Simulation summary

## cubic Fe3V (Pm-3n, No. 223)
WC results
remark: doubtful
computed band gap: 0.00 eV

## tetragonal Ge3VZr4 (I4/mcm, No. 140)
hybrid DFT (HSE06) results
formation energy: -0.80 eV/atom

## BaBiSe2F (P4/nmm), +1.5% uniaxial strain along [110], other dimensions held
hybrid DFT (HSE06) results
remark: doubtful: two programs disagree under PBEsol
hole mass (harmonic mean over directions): 0.252 m_e

## hexagonal CCrHfZr (P-6m2, No. 187)
PBEsol+DMFT results
largest lasting moment of a d shell in the paramagnet: 0.597 μB
largest instantaneous moment of a d shell: 2.046 μB
mass enhancement of the quasiparticles: 1.319

## RhIn2 (Pnma)
DFT (r2SCAN) results
density: 9.370 g/cm³
mean distance to the nearest neighbour: 2.738 Å
lattice constant a: 6.556 Å
lattice constant b: 3.817 Å
lattice constant c: 9.420 Å
shortest distance from Rh to another atom: 2.714 Å

## PbS (Pm-3m), at 1.5 GPa
DFT (PBEsol) results
volume: 22.4 Å³/atom
experimental value: PbS (Fm-3m) at ambient pressure: volume 25.91 Å³/atom (150 K, diffraction)

## rhombohedral Cl3PbRb (R-3, No. 148)
DFT (r2SCAN) results
electron effective mass: 0.84 m_e

## orthorhombic AlV8 (Immm, No. 71)
SevenNet-0 (machine-learned potential) results
shear modulus (Hill average): 17.63 GPa
Young's modulus (Hill average): 51.11 GPa
elastic constant C11: 227.4 GPa
elastic constant C12: 138.2 GPa
elastic constant C13: 131.8 GPa
elastic constant C33: 246.1 GPa

## tetragonal AlCoMn (I4mm, No. 107)
PBEsol+SOC results
density of states within about 0.2 eV of the Fermi level: 0.987 states/eV per atom
largest spin moment on one atom: 2.026 μB
largest orbital moment on one atom, in size: 0.028 μB

## rhombohedral Br6PtSr (R-3, No. 148)
DFT (PBEsol) results
elastic constant C33: 42.24 GPa
elastic constant C44: 11.55 GPa
Poisson's ratio (Hill average): 0.343
longitudinal speed of sound in a polycrystal: 2.640 km/s
transverse speed of sound in a polycrystal: 1.290 km/s
elastic Debye temperature: 139.4 K

## tetragonal CoFePt2 (P4/mmm, No. 123), at the lattice parameters of MoCoPt2
DFT (PBEsol) results
density of states within about 0.2 eV of the Fermi level: 0.766 states/eV per atom
mean Fermi velocity: 3.836 10⁵ m/s
spin polarisation near the Fermi level: -44.55 %
largest spin moment on one atom: 3.036 μB
magnetocrystalline anisotropy (positive for an easy axis): 0.854 meV/atom
magnetocrystalline anisotropy per volume (positive for an easy axis): 9.897 MJ/m³

## hexagonal AlLaNi (P-62m, No. 189), (0001) biaxial strain, ε = +2.4%
DFT (r2SCAN) results
lattice constant a: 7.288 Å
lattice constant c: 3.988 Å
density: 6.097 g/cm³
mean distance to the nearest neighbour: 2.772 Å
shortest distance from La to its first shell of neighbours: 2.950 Å
longest distance from La to its first shell of neighbours: 3.766 Å

## triclinic C52H46O4 (P-1, No. 2)
HSE06+D3 results
computed band gap: 2.66 eV

## orthorhombic NiPt3Te4 (Fmmm, No. 69)
DFT (PBEsol) results
density of states within about 0.2 eV of the Fermi level: 0.185 states/eV per atom

## rhombohedral Li2O6SiW (R3, No. 146)
DFT (r2SCAN) results
volume: 9.7 Å³/atom

## triclinic AsBiMnO5 (P-1, No. 2)
DFT (PBEsol) results
volume: 13.7 Å³/atom